Simulation summary

At the a study of an altermagnet's splitting in HSE06 (with r²SCAN+rVV10's k-mesh correction) level, TlCuFe2Se4 (P4122) (remark: from a coarse k-mesh) shows a mean altermagnetic splitting in HSE06 of 0.046 eV. At the HSE06 hybrid DFT level, NaPrMn2O6 (R32) shows a formation energy of -2.14 eV per atom. At the r2SCAN meta-GGA level, Ni3Pd (R-3m) shows a density of 9.93 g/cm³, a cohesive energy of 4.47 eV/atom and a states at Fermi level of 1.019 per eV per atom. According to r²SCAN+rVV10, Br6IIr3Te (R3m) has a volume of 27.4 Å³ per atom. According to r²SCAN+rVV10, Cs2S5Sn2 (C2/c) has a formation energy of -0.92 eV per atom. According to r²SCAN linear response, Cu2La2O5 (C2/c) has a magnon bandwidth by linear response of 414 meV, a Curie-Weiss temperature by linear response of -286 K, a magnon speed by linear response of 166.7 km/s and a mean-field Néel temperature by linear response of 434 K. According to DFT (PBE), Ga2MgN4Si (Pmn2_1) has a density of 4.56 g/cm³, an energy above competing phases of 6 meV/atom and a cohesive energy of 4.84 eV/atom. At the r²SCAN+rVV10 level, barium magnesium carbonate (R-3) shows a volume of 12.0 Å³ per atom. In experiments on BaMg(CO3)2 (R32), the volume is 12.19 Å³/atom (diffraction). At the r²SCAN+rVV10 level, Br5CsLa2 (I4/mcm) shows a density of 5.11 g/cm³, an energy above competing phases of 35 meV/atom and a cohesive energy of 4.14 eV/atom. At the r²SCANh level, silver bismuth sulphide (R-3m) shows a calculated least direct gap of 2.00 eV, a density of 7.11 g/cm³ and an energy above competing phases of 13 meV/atom. In the lab, AgBiS2 (matildite, P-3m1) shows a density of 6.9 g/cm³. According to r2SCAN meta-GGA, Ho3Pd8Sb4 (Pm-3m) has a formation energy of -0.80 eV per atom. At the DFT (PBE) level, tetragonal diiron arsenide shows a net magnetic moment of 0.00 μB per atom. According to DFT (PBE), SbSnTi6 (Pm-3) has a density of 6.12 g/cm³, a cohesive energy of 5.03 eV/atom and a states at Fermi level of 1.80 per eV per atom. According to r2SCAN meta-GGA, SrInGaO4 (Pnma) has a net magnetic moment of 0.00 μB per atom. According to r²SCAN+U, NaO6Ti2V (C2/m) has a largest atomic moment of 1.49 μB, a magnetisation of 0.00 T and a lead of parallel spins over the best other order of -2 meV per magnetic atom. According to r2SCAN meta-GGA, Bi9Cd9La2 (Cm) has a net magnetic moment of 0.00 μB per atom. At the PBEsol+DMFT at 600 K level, F4MnTl (C2/c) (double counting: following, kelvin: 600) shows a magnetic ions' share of the states at the poorer edge of the gap by DMFT, taken as 0 if there is no gap or a wide band sets it of 1 %. At the r2SCAN meta-GGA level, CrFe3O6 (R3) shows a formation energy of -1.87 eV per atom. According to r²SCAN+rVV10, PtSe (P4_2/mmc) has a density of 10.66 g/cm³, an energy above competing phases of 49 meV/atom and a cohesive energy of 4.75 eV/atom. At the DFT (PBEsol) level, Be4Ni3 (R-3) shows a volume of 8.6 Å³ per atom. According to r²SCAN+rVV10, Li2Cu (Ibam) has a density of 2.61 g/cm³, a cohesive energy of 2.42 eV/atom and a states at Fermi level of 0.375 per eV per atom. According to DFT (PBE), CaTiN2 (I-42d) has a net magnetic moment of 0.00 μB per atom. According to r²SCAN+rVV10, Cl6Cs2Ni (Fm-3m) has a formation energy of -1.52 eV per atom. According to r2SCAN meta-GGA, LaNiO3 (R-3c) has a shear modulus of 80 GPa and a Young's modulus of 210 GPa. According to r2SCAN meta-GGA, CoScSi (P6_3/mmc) has a density of 4.98 g/cm³, an energy above competing phases of 150 meV/atom, a cohesive energy of 5.11 eV/atom and a states at Fermi level of 0.44 per eV per atom. At the r2SCAN meta-GGA level, rhodium(III) oxide hydroxide (Fdd2) shows a density of 6.87 g/cm³ and an energy above competing phases of -69 meV/atom. According to r²SCAN+U fit to orders, Monte Carlo, cobalt ferrite (Imma) (transition: Curie) has a Curie temperature by the fit to orders of 713 K. Measurements on CoFe2O4 (Fd-3m) find a Curie temperature of 515 °C (polycrystal). At the r²SCAN+D4 level, Bi2Ge2Te5 (P3m1) shows a volume of 31.5 Å³ per atom. According to r2SCAN meta-GGA, AsFe6Rh (I4/mmm) has a formation energy of -0.04 eV per atom. According to r2SCAN meta-GGA, Co2Ga3MgNi2 (P4/nmm) has a density of 8.00 g/cm³, a cohesive energy of 3.86 eV/atom and a states at Fermi level of 0.37 per eV per atom. At the r2SCAN meta-GGA level, LiO5V4 (I4/m) shows a volume of 9.3 Å³ per atom. According to r²SCAN+rVV10, ThGeF8 (P21/m) has a net magnetic moment of 0.00 μB per atom.